compound, symmetry, system, functional, remark, mean atomic volume [A^3/atom], experiment
PbRuTeO6, P312, -, CAM-B3LYP, -, 14.4, -
AuPd2, Fm-3m, -, DFT-r2SCAN, -, 19.1, -
ordered AlP0.2As0.4Sb0.4, Imm2, -, HSE12s, -, 24.7, -
ordered Hf0.75Zr0.25O2, C2/m, -, DFT-r2SCAN, -, 12.6, -
SnSb2Te4, R-3m, -1% uniaxial deformation along [1-100], rVV10, -, 34.0, unstrained SnSb2Te4 (R-3m): volume = 31.94 Å³/atom (diffraction)
RhPtAl2, P4/mmm, -, DFT-PBEsol, -, 13.7, -
Gd3ScO, Pm-3m, under biaxial strain of +2.4% in the (001) plane, DFT-r2SCAN, not the ground state, 25.1, -
BaScMg, Imma, -, LAK, -, 36.2, -
La4Ni3PtBi4, P-43m, -, DFT-r2SCAN, -, 25.9, -
RbInAsH, P3m1, -, DFT-PBEsol, -, 25.6, -
BaSr4N2Te2, C2/m, -, DFT-HSE06, -, 31.8, -
Cd3Hg3Se2TeS3, Cm, -, Stillinger-Weber (force field), -, 27.2, -
YNiGe2, Amm2, -, PET-OMat-S (machine-learned potential), -, 20.4, -
Nb3Mo3IrAl, R3, -, DFT-r2SCAN, -, 16.2, -
hexagonal La2O3, P-3m1, +3% uniaxial strain along [11-20], optB88-vdW, -, 16.6, unstrained La2O3 (Ia-3): volume = 18.62 Å³/atom (diffraction)
ordered AlAs0.2Sb0.8, R3m, -, r2SCAN+D3(BJ), -, 27.7, -
ZnIn2SnO6, R3, -1.2% uniaxial deformation along [0001], DFT-PBEsol, -, 12.0, -
TiRhAs, F-43m, +1% uniaxial deformation along [111], DFT-HSE06, -, 16.5, unstrained TiRhAs (Pnma): volume = 14.88 Å³/atom (diffraction)
ordered Hg0.75Cd0.25Se0.25Te0.75, Pmm2, -, SOGGA, -, 32.6, -
stannite Cu2CdSnSe4, I-42m, +1.5% uniaxial deformation along [001], DFT-r2SCAN, -, 24.6, unstrained Cu2CdSnSe4 (I-42m): volume = 24.26 Å³/atom (diffraction)
1T-PdSe2, -, P = 1 GPa, vdW-DF-C09, -, 19.7, PdSe2 (Pbca) at ambient pressure: volume = 21.20 Å³/atom (diffraction)
RbLiTeBr6, P312, -, DFT-HSE06, -, 37.5, -
Ti5Ru3, P4/mmm, -, HISS, -, 14.7, -
ordered TaW0.5Mo0.5C, Pm, -, DFT-r2SCAN, -, 13.1, -